Computed values

| crystal | space group | system | functional | remark | highest Γ-point phonon frequency [cm^-1] | measured |
|---|---|---|---|---|---|---|
| TiSe2 | - | sheet | DFT (LDA) | without LO-TO splitting | 312 | - |
| ordered Sn$_{0.125}$Si$_{0.375}$Ge$_{0.5}$ | P$\bar{4}$3m | +2% biaxial strain in the (001) plane, other dimensions held | DFT-PBEsol | without LO-TO splitting | 362 | - |
| As2 Cu3 Pd1 | P$\bar{4}$m2 | - | MACE-MPA-0 (machine-learned potential) | without LO-TO splitting | 196 | - |
| zincblende Si$_{0.5}$Ge$_{0.5}$ | F$\bar{4}$3m | - | DFT-PBEsol | without LO-TO splitting | 406 | Si0.5Ge0.5 (diamond-type random alloy, Fd-3m): highest zone-centre phonon 490 cm⁻¹ (film, 300 K, Raman scattering) |
| WZ GaAs | - | -3% biaxial strain in the (0001) plane | PBEsol+D3 | without LO-TO splitting | 290 | GaAs (P63mc): highest zone-centre phonon 267 cm⁻¹ (nanostructure, Raman scattering at room temperature) |
| Ag1 Se1 | F$\bar{4}$3m | - | PET-OMat-S (machine-learned potential) | without LO-TO splitting | 153 | - |
| 3C-SiC | - | - | DFT-PBEsol | without LO-TO splitting | 786 | highest zone-centre phonon 797.5 cm⁻¹ (3C (zinc blende), 292 K, FTIR reflectance) |
| hcp Ru | P6$_3$/mmc | +2% biaxial strain in the (0001) plane | DFT-PBEsol | without LO-TO splitting | 272 | - |
| zinc-blende CdTe | F-43m | +3% shear strain between [110] and [001] | SevenNet-0 (machine-learned potential) | without LO-TO splitting | 127 | unstrained CdTe (F-43m): highest zone-centre phonon 141 cm⁻¹ (Raman scattering) |
| SnSi3O8 | Cmmm | +1.2% uniaxial strain along [100] | DFT-PBEsol | without LO-TO splitting | 891 | - |
| C5 Pt1 Si5 Sn1 | P3m1 | - | MACE-MPA-0 (machine-learned potential) | without LO-TO splitting | 785 | - |
| Br1 Cu1 Lu1 N1 | P3m1 | - | DFT-PBEsol | without LO-TO splitting | 615 | - |
| Ni1 O1 | P4$_2$/mmc | - | DFT-PBEsol | without LO-TO splitting | 671 | Ni1 O1 (R-3m): highest zone-centre phonon 398.6 cm⁻¹ (295 K, infrared reflectivity) |
| ordered W$_{0.5}$Mo$_{0.5}$O$_3$ | P4mm | - | DFT-r2SCAN | without LO-TO splitting | 1029 | - |
| rocksalt HfC | Fm$\bar{3}$m | -3% biaxial strain in the (001) plane | RPBE | without LO-TO splitting | 503 | - |
| Al5 In1 N5 Sb1 | P3m1 | - | MACE-MPA-0 (machine-learned potential) | without LO-TO splitting | 809 | - |